First-principles data

r2SCAN run on cubic perovskite LaCuO3 finished: average volume per atom = 11 Å³ per atom; vs experiment: LaCuO3 (P4/mmm): volume = 11.59 Å³/atom (diffraction)
SevenNet-l3i5+D3(BJ) (machine-learned potential) run on Hf3ZrS8 (space group R-3m, rhombohedral), +1.2% uniaxial deformation along [1-100] finished: average volume per atom = 22 Å³ per atom